Experiment gives Sr3V2O8 (R-3m) a volume of 14.10 Å³/atom (diffraction).
Task: estimate the r2SCAN+D3(BJ)-ATM result for Sr3V2O8 (R-3m).
Answer: atomic volume 13.9 Å3/atom

Task: estimate the r2SCAN+rVV10 result for ScRuCoP2 (No. 119).
Answer: atomic volume 13.6 Å3/atom

Task: estimate the PET-OMat-S (machine-learned potential) result for ZrAgCu4 (No. 216).
Answer: atomic volume 14.2 Å3/atom

Q: What does r2SCAN+D3(BJ)-ATM give for KNaPH (No. 156)?
A: The atomic volume is 22.4 Å3/atom.

Q: What does SG4 give for Zn3CdAl2P2N8 (No. 1)?
A: The atomic volume is 10.7 Å3/atom.

Task: estimate the MACE-MPA-0+D3(BJ) (machine-learned potential) result for Ba2Sc2O5 (No. 123).
Answer: atomic volume 15.9 Å3/atom

Task: estimate the vdW-DF3-opt1 result for Ge4S3Te (No. 160).
Answer: atomic volume 24.4 Å3/atom

Q: What does PBEsol give for BeZn3S4 (No. 215) (uniaxial strain ∥ [001]: +0.8%)?
A: The atomic volume is 17.9 Å3/atom.

Task: estimate the r2SCAN+D3(BJ) result for VZnBr4 (C2/m) (remark: not the ground state).
Answer: atomic volume 25.3 Å3/atom

As measured, NbN (P63/mmc) has a volume of 10.55 Å³/atom (diffraction).
Task: estimate the PET-OMat-S (machine-learned potential) result for anti-NiAs-type NbN.
Answer: atomic volume 10.9 Å3/atom

Task: estimate the LAK result for CdSnSeO6 (No. 149).
Answer: atomic volume 12.4 Å3/atom

Q: What does r2SCAN+rVV10 give for Cu2Al (Cmmm)?
A: The atomic volume is 12.2 Å3/atom.